Computed values

r2SCAN+rVV10 gives PtHf$_{2}$SSe$_{5}$ [P3m1] an E$_{form}$ of -1.2 eV atom⁻¹.
optB88-vdW gives AuSrAs [P6$_{3}$/mmc] (remark: without LO-TO splitting) a maximum zone-center phonon frequency (no LO-TO splitting) of 154 cm^-1.
PBEsol gives ordered Sc$_{0.25}$Al$_{0.75}$N [Pm] a cell volume per atom of 11 Å³ per atom.
PET-OMat-S+D3(BJ) (machine-learned potential) gives selenium [C2/m] (at 2 GPa) a softest optical mode frequency at q = 0 (negative if unstable) of 31.23 cm^-1.
r²SCAN gives W$_{2}$P$_{3}$ [P-6m2] (remark: without LO-TO splitting) a maximum zone-center phonon frequency (no LO-TO splitting) of 554 cm^-1.
r²SCAN gives SnZn$_{2}$S$_{2}$Se [P3m1] (remark: doubtful: the cell is unstable against strain in DFT) a bulk elastic modulus of 26 GPa.
PBEsol gives ordered SrSi$_{1.5}$Ge$_{0.5}$ [Pmm2] an E$_{form}$ of -0.4 eV atom⁻¹.
PBEsol predicts that Al$_{2}$GaPAs$_{2}$ [I-4m2] (ε_[001] = +2%, uniaxial) has a strain energy per atom of 2.098 meV per atom and an axial stress under uniaxial loading (tensile positive) of 1.586 GPa.
optB88-vdW predicts that SrZnAsI [R-3m] has a calculated E$_{g}$ of 0.2 eV.
MS2 gives TiSiCSn [R3m] an electronic DOS in a window of about ±0.2 eV centered on the Fermi energy of 0.731 states/eV per atom, an average v$_{F}$ of 2.682 10⁵ m/s, an electron spin polarization in an energy window around E$_{F}$ of 42.10 % and a largest atomic spin magnetic moment of 1.160 μ_B.
PET-OMAD-S (machine-learned potential) predicts that WTiC [Pmn2$_{1}$] has an E$_{form}$ of -0.5 eV atom⁻¹.
HSE06+D3(BJ) predicts that titanium nitride bromide [R-3m] (uniaxially strained by -3% along [11-20], zero transverse strain) has a calculated minimum direct band gap of 2.135 eV, a strain energy per atom of 8.902 meV per atom and an axial stress under uniaxial loading (tensile positive) of -6.442 GPa.
r²SCAN gives BiIn$_{6}$SbTe$_{4}$ [C2/m] an electronic DOS in a window of about ±0.4 eV centered on the Fermi energy of 0.324 states/eV per atom.
r²SCAN predicts that InKSTe [Cc] has a cell volume per atom of 34 Å³ per atom.
DD-r2SCANH gives HP3-silicon disulfide a calculated E$_{g}$ of 4.7 eV.
PET-MAD-S 1.6+D3(BJ) (machine-learned potential) predicts that O3-sodium cobalt oxide [R-3m] has an isotropic average of the lattice thermal conductivity tensor at 300 K of 44.13 W m-1 K-1, an in-plane (⊥ c) lattice thermal conductivity at 300 K of 58.30 W m-1 K-1, a κ$_{L}$ along the c axis at 300 K of 15.79 W m-1 K-1 and an average κ$_{L}$ at 300 K (isotopically pure) of 44.16 W m-1 K-1. In experiments on it, the thermal conductivity is 37 W/(m K) (in the basal plane, 300 K).
r²SCAN predicts that ordered SrSi$_{0.5}$Ge$_{0.5}$N$_{2}$ [I-4] has a static k value of 14.
PET-MAD-S 1.6 (machine-learned potential) gives SnPbSSe [R-3m] (ε$_{biax}$ = -3% in the (0001) plane) (remark: without LO-TO splitting) a maximum zone-center phonon frequency (no LO-TO splitting) of 232 cm^-1.
r²SCAN gives InAg$_{3}$CaSr [Cm] a cell volume per atom of 25 Å³ per atom.
vdW-DF3-opt2 gives GaYO$_{2}$S [P4mm] a calculated minimum direct band gap of 1.826 eV.
r²SCAN gives AlBa$_{2}$AsO$_{6}$ [Fm-3m] a softest optical mode frequency at q = 0 (negative if unstable) of 155.1 cm^-1.
r²SCAN gives CdHgO2 [P63/mmc] an E$_{form}$ of -0.9 eV atom⁻¹.
r2SCAN+D4 gives CuLa$_{2}$LiO$_{2}$Te$_{2}$ [P-4m2] a static k value of 17.
PET-OMat-S (machine-learned potential) predicts that Sn$_{2}$MnCr$_{3}$ [P4mm] has a cell volume per atom of 15 Å³ per atom.